Task: estimate the DFT (PBEsol) result for KMnSe2 (I-4m2, tetragonal) (with the lattice vectors of KMnTe2).
Answer: electronic DOS in a window of about ±0.2 eV centered on the Fermi energy 0.496 states/eV per atom, average electron speed at the Fermi level 2.905 10⁵ m/s, near-EF spin polarization 100 % and largest atomic spin magnetic moment 3.737 Bohr magnetons

Task: estimate the HISS result for MnRh2Al3 (P4/mmm, tetragonal) (under biaxial strain of -0.75% in the (001) plane).
Answer: net magnetization 0.5 μB per atom

Q: What does DFT (PBEsol) give for hexagonal Mn3Ge (under biaxial strain of -2.4% in the (11-20) plane)?
A: The frequency of the lowest Γ-point optical mode (negative values denote imaginary frequencies) is 115.5 cm-1.

Q: What does DFT (PBEsol) give for KO4Cl (I-42m, tetragonal)?
A: The atomic volume is 17 Å³ per atom.
When KO4Cl (Pnma) is measured, the volume is 14.80 Å³/atom (120 K, diffraction).